Simulation summary

Within HSE, Cd5MgSTe5 in P3m1, trigonal is found to have a theoretical smallest direct gap of 1.320 eV. Within HSE, NaLiZnO2 in P3m1, trigonal is found to have a theoretical smallest direct gap of 3.446 eV. Within HSE06+D3(BJ), In3GaSe3S in R3m, rhombohedral is found to have a theoretical smallest direct gap of 1.249 eV, a hole mass (harmonic mean over directions) of 0.259 m_e, a shear modulus (Hill average) of 19.63 GPa, a Young's modulus (Hill average) of 49.51 GPa, an elastic constant C11 of 84.44 GPa and an elastic constant C12 of 26.58 GPa. K2HfCl2Br4 in C2/m, monoclinic was studied in HSE, where its theoretical smallest direct gap equals 4.420 eV. In the lab, unstrained ZnTa2O6 (Pbcn) shows a band gap of 4.36 eV. Within HSE, ZnTa2O6 in C2/m, monoclinic (lattice parameters set to CdTa2O6 values) is found to have a theoretical smallest direct gap of 5.754 eV. Within optB86b-vdW, HfZr3O8 in P2/m, monoclinic is found to have a theoretical smallest direct gap of 3.661 eV. Al2AsSb in P3m1, trigonal (at p = 1.5 GPa) was studied in HSE, where its theoretical smallest direct gap equals 1.043 eV. YScIn2N4 in P4mm, tetragonal (-1% strain applied along the [001] axis) was studied in Hartree-Fock, where its theoretical smallest direct gap equals 8.940 eV. Within HISS, Hg2ZnSSe2 in P3m1, trigonal is found to have a theoretical smallest direct gap of 0.735 eV. Within HISS, SrCd4Se2S3 in Immm, orthorhombic is found to have a theoretical smallest direct gap of 2.004 eV. Mg4ZnS2Se3 in Imm2, orthorhombic was studied in TASK, where its theoretical smallest direct gap equals 4.633 eV. Within HISS, Cs2MgH4 in I4/mmm, tetragonal ((100) biaxial strain, ε = -1.2%) is found to have a theoretical smallest direct gap of 4.692 eV. Experiment gives KTaO3 (Pm-3m) a smallest direct gap of 4.35 eV (single crystal, spectroscopic ellipsometry). KTaO3 in R-3 was studied in DD-RSH-CAM, where its theoretical smallest direct gap equals 8.373 eV. Be3CdZn2Se6 in P3m1, trigonal was studied in HSE, where its theoretical smallest direct gap equals 2.354 eV. Within HSE06+D3, Y2Se3 in R-3m (on the lattice of Sc2Se3) is found to have a theoretical smallest direct gap of 2.523 eV. CsLiS in P-6m2 was studied in GGA-PBEsol, where its theoretical smallest direct gap equals 2.379 eV.